First-principles data

GW (G0W0@PBE) run on CaO (burnt lime), uniaxial strain ε = +0.8% along [111] finished: computed E_g (direct) = 6.376 eV; vs expt.: unstrained CaO (NaCl type, Fm-3m): smallest direct gap 6.88 eV (single crystal, 2 K, direct gap at X point)
HSE06 run on cristobalite-type boron arsenate [I-4, tetragonal], +0.5% (001) biaxial strain finished: computed E_g (direct) = 7.145 eV
PBEsol run on K2Te [Fm-3m] finished: computed E_g (direct) = 2.219 eV
HSE06@PBE run on tetragonal barium molybdate(VI), at a pressure of 12 GPa finished: computed E_g (direct) = 5.790 eV; vs expt.: BaMoO4 (scheelite, I41/a) at ambient pressure: optical gap 4.5 eV (powder, ball-milled 5 h at 500 rpm, crystallite size 24 nm, UV-Vis absorption)
GW (G0W0@PBE) run on 3C-carborundum, at a pressure of 10 GPa finished: computed E_g (direct) = 5.687 eV; vs expt.: SiC (3C, F-43m) at ambient pressure: smallest direct gap 6.0 eV (298 K)
PBEsol run on otavite (CdCO3) [R-3c], +1.5% uniaxial strain along [0001] finished: computed E_g (direct) = 3.662 eV
GW (G0W0@LDA) run on trigonal Be1 S2 Se1 Zn2 [P3m1, trigonal] finished: computed E_g (direct) = 2.902 eV
LDA run on rhombohedral Ga1 In1 N2 [R-3m, rhombohedral] finished: computed E_g (direct) = 0.493 eV; vs expt.: In0.5Ga0.5N (alloy, wurtzite, P63mc): band gap 1.75 eV (film, 295 K, optical absorption)
HSE06 run on HT-lithium cobalt dioxide finished: computed E_g (direct) = 4.335 eV
HSE06 run on CuInO2 [P63/mmc], on the lattice of CuGaO2 finished: computed E_g (direct) = 3.506 eV
PBE run on tetragonal Al1 N2 Sc1 [P-4m2, tetragonal], +1.5% (100) biaxial strain finished: computed E_g (direct) = 2.926 eV
GW (G0W0@LDA) run on tetragonal As1 K1 Mg1 [P4/nmm, tetragonal] finished: computed E_g (direct) = 1.607 eV
GW (G0W0@LDA) run on rutile MgF2 [P42/mnm], +2% uniaxial strain along [001] finished: computed E_g (direct) = 11.57 eV; vs expt.: unstrained MgF2 (P42/mnm): band gap 12.2 eV
HSEsol run on Cs2TeI6 [Fm-3m], at 1 GPa finished: computed E_g (direct) = 2.148 eV
HSE06 run on CsInSe2 [I4/mcm], on the lattice of TlInSe2 finished: computed E_g (direct) = 2.642 eV
HSE06 run on rhombohedral Li1 S2 Sc1 [R-3m, rhombohedral], at a pressure of 4 GPa finished: computed E_g (direct) = 3.654 eV
HSE03 run on zinc-blende AlAs [F-43m], +1.5% biaxial strain in the (110) plane finished: computed E_g (direct) = 2.361 eV; vs expt.: unstrained AlAs (cubic, F-43m): smallest direct gap 2.95 eV
rSCAN run on CuAu-ordered GaAlN2 [P-4m2] finished: computed E_g (direct) = 3.373 eV
HSE06 run on tetragonal Ga3 In1 P4 [P-4m2, tetragonal] finished: computed E_g (direct) = 2.124 eV
HSE06 run on NaCl (common salt), +1.5% (001) biaxial strain finished: computed E_g (direct) = 6.502 eV; vs expt.: unstrained NaCl (Fm-3m): band gap 9.0 eV
r2SCAN+D3(BJ) run on zinc-blende BeS [F-43m] finished: computed E_g (direct) = 6.241 eV
HSE06@PBE run on rock-salt BaSe [Fm-3m], at 2 GPa finished: computed E_g (direct) = 2.832 eV; vs expt.: BaSe (NaCl type, Fm-3m) at ambient pressure: smallest direct gap 3.66 eV (single crystal, 2 K, direct gap at X point)
PBEsol run on tetragonal Al1 Ga1 Sb2 [P-4m2, tetragonal] finished: computed E_g (direct) = 0.591 eV
HSE06@PBE run on tetragonal Al1 As1 Ga2 P2 [I-4m2, tetragonal] finished: computed E_g (direct) = 2.239 eV
HSE06@PBE run on defect chalcopyrite mercury gallium telluride finished: computed E_g (direct) = 1.455 eV
PBE0 run on tetragonal Al3 As2 Sb1 [I-4m2, tetragonal] finished: computed E_g (direct) = 2.480 eV
r2SCAN run on anatase titanium(IV) oxide [I4₁/amd, tetragonal], at a pressure of 7.5 GPa finished: computed E_g (direct) = 2.942 eV; vs expt.: TiO2 (anatase, I41/amd) at ambient pressure: smallest direct gap 3.5 eV
HSEsol run on tetragonal Be1 S2 Zn1 [P-4m2, tetragonal], [100] axis strained by -3.6%, remaining dimensions unchanged finished: computed E_g (direct) = 3.823 eV
HSE06 run on MgO (magnesium monoxide), -0.5% (001) biaxial strain finished: computed E_g (direct) = 6.487 eV; vs expt.: unstrained MgO (Fm-3m): band gap 7.8 eV
HSE06 run on trigonal CaMg₂N₂ (calcium magnesium nitride) [P-3m1, trigonal] finished: computed E_g (direct) = 3.278 eV; vs expt.: band gap 3.2 eV (trigonal P-3m1, powder, 300 K, diffuse reflectance)
PBEsol run on c-boron nitride, at a pressure of 16 GPa finished: computed E_g (direct) = 9.046 eV; vs expt.: BN (hexagonal layered, P63/mmc): smallest direct gap 6.36 eV (film, 300 K, photocurrent excitation spectroscopy)
HSE06@PBE run on trigonal Al1 In1 N2 [P3m1, trigonal], +1.6% (0001) biaxial strain finished: computed E_g (direct) = 2.059 eV; vs expt.: Al0.5In0.5N (alloy, wurtzite, P63mc): optical gap 2.56 eV (film, sputtered on sapphire, degenerate n-type 10^20-10^21 cm-3, Burstein-Moss shifted)